DFT results

r2SCAN+rVV10 predicts that potassium neptunium sulfide (K5NpS6) (space group C2/m, No. 12) has a calculated minimum direct band gap with spin-orbit coupling of 0.44 eV.
r2SCAN+U+rVV10 gives potassium titanium chloride (KTiCl4) (space group C2/c, No. 15) a magnetic moment per atom of 0.17 μB per atom.
r2SCAN+SOC predicts that Fr3Ca2I2Br5 (space group I4/mmm) has a magnitude of the valence-band spin splitting of 0.00 meV, a valence-band spin-splitting strength αv of 0.00 eV Å, a spin splitting of the conduction band of 0.00 meV and a spin-splitting parameter α of the conduction band of 0.00 eV Å.
As measured, FeSbTe (P21/c) has a density of 7.97 g/cm³ (arsenopyrite type, 298 K, X-ray density). r2SCAN meta-GGA gives FeSbTe (space group P21/c, No. 14) a G of 63.2 GPa, a Young's modulus of 147 GPa, a Poisson's ratio of 0.16, a crystallographic density Dx of 7.91 g cm⁻³, a B of 68.3 GPa and a universal anisotropy index A^U of 1.1.
In the lab, BiMnO3 (monoclinic distorted perovskite, C2/c) shows a band gap of 0.9 eV (powder, soft X-ray emission and absorption). HSE06 hybrid DFT gives bismuth manganese oxide (BiMnO3) (space group P21/c, No. 14) a calculated minimum direct energy gap of 1.67 eV and a calculated Eg (with SOC) of 1.64 eV.
r2SCAN meta-GGA predicts that Rh2IrAl8 (space group Cm) has a colour parameter L* of 74, a CIELAB red-green coordinate a* of -1, a CIELAB b* of 1 and a CIELAB chroma C* of 1.
r2SCAN meta-GGA gives rubidium bismuth oxide (RbBiO2) (space group C2/c, No. 15) a VB1–VB2 splitting of 0.66 eV.
r2SCAN+rVV10 predicts that MgPTe3 (space group C2/m, No. 12) has a calculated band gap of 1.05 eV.
r2SCAN meta-GGA gives the 237Np Mössbauer spectrum of sodium lead neptunium oxide (NaPb2NpO6) (space group P21/c, No. 14) a δ(Np) relative to NpAl2 of -81 mm/s, an eQV_zz(Np) of -99.60 mm/s, an EFG Vzz (Np) of -50.9 ×10²¹ V/m² and an asymmetry parameter of the electric field gradient at Np of 0.95.
r2SCAN+U gives lithium manganese titanium oxide (Li3Mn3TiO8) (space group P-1, No. 2) a volume per atom of 9.9 Å3/atom.
r2SCAN+rVV10 gives GdO(IO3) (space group Pca21) an avg. Bader vol. (Gd) of 14.6 Å³, an avg. Bader vol. (I) of 14.9 Å³ and an avg. Bader vol. (O) of 13.9 Å³.
r2SCAN meta-GGA gives vanadium rhodium germanide (VRhGe) (space group Pnma, No. 62) an EFG Vzz (Ge) of 6.38 ×10²¹ V/m², an asymmetry parameter of the electric field gradient at Ge of 0.06, an abs(CQ) for Ge of 30.3 MHz and a frequency of the uppermost Ge NQR line of 5.04 MHz.
r2SCAN+rVV10 gives Na2TlAsCl6 (space group R3) a volume per atom of 26.5 Å3/atom.
r2SCAN meta-GGA predicts that DyPdIn intermetallic (space group P-62m, No. 189) has a Dy 5d orbital occupancy per atom of 2.0, an occupied Dy 5d band centre relative to EF of -2.30 eV, a Pd 4d orbital occupancy per atom of 9.3, an occupied Pd 4d band centre relative to EF of -3.35 eV, an In 5s orbital occupancy per atom of 1.1 and an occupied In 5s band centre relative to EF of -5.82 eV.
r2SCAN+rVV10 gives C14H11BrClNO (space group P-1, No. 2) an electron effective mass along an axis tilted 4 degrees from [1−11] of 1.7 m0 and an electron effective mass along an axis tilted 27 degrees from [11−1] of 6.8 m0.
r2SCAN meta-GGA gives TmNi4In intermetallic (space group F-43m, No. 216) (remark: metallic, and in good metals electrons carry most of the heat) an electron thermal conductivity ke at room temperature (WF law) of 31 W/mK, a Pugh's ductility index (B/G) of 2.44, a longitudinal sound velocity vL of 4.81 km s⁻¹, a shear wave velocity of 2.47 km s⁻¹, an average speed of sound of 2.77 km s⁻¹, a Debye temperature of 343 K and a κL,min of 0.94 W/mK.
r2SCAN meta-GGA predicts that strontium zinc silicide (Sr2ZnSi2) (space group C2/m, No. 12) has a magnetization of 0.028 T and a degree of spin polarisation at the Fermi energy of 69 %.
r2SCAN meta-GGA predicts that Mg8Mn intermetallic (space group I4/mmm, No. 139) has an imaginary part of the dielectric constant due to interband transitions at 3 eV of 4.0 and an imaginary part of the dielectric constant due to interband transitions at 5 eV of 0.92.
r2SCAN+rVV10 predicts that C17H18O2 (space group P21) has a bulk modulus of 12 GPa.
r2SCAN+rVV10 shifted to the HSE06 gap gives RbLuZnTe2S (space group Cmcm, No. 63) a long-wavelength refractive index of 2.48, a high-frequency relative permittivity of 6.17, a n at 589 nm of 2.76, a long-wavelength birefringence of 0.111, a birefringence (λ = 589 nm) of 0.349 and a photon energy at which the direct absorption coefficient reaches 1 μm⁻¹ of 2.21 eV.
r2SCAN+U predicts that KMnCl2F (space group P4/mmm, No. 123) has an EFG Vzz (F) of 8.74 ×10²¹ V/m² and an asymmetry parameter of the electric field gradient at F of 0.00.
r2SCAN+rVV10 gives Rb4U3PuSe8 (space group R-3m) a U–Se nearest-neighbor distance of 2.95 Å, a Pu–Se nearest-neighbor distance of 2.97 Å and a Rb–Se nearest-neighbor distance of 3.42 Å.
r2SCAN+U gives strontium bismuth manganese oxide (Sr3BiMnO6) (space group P21/c, No. 14) an elastic stiffness constant C46 of 3.2 GPa.
r2SCAN meta-GGA predicts that Ba2MgAl intermetallic (space group Imm2, No. 44) has a Mg–Al nearest-neighbor distance of 2.85 Å and a Ba–Al nearest-neighbor distance of 3.60 Å.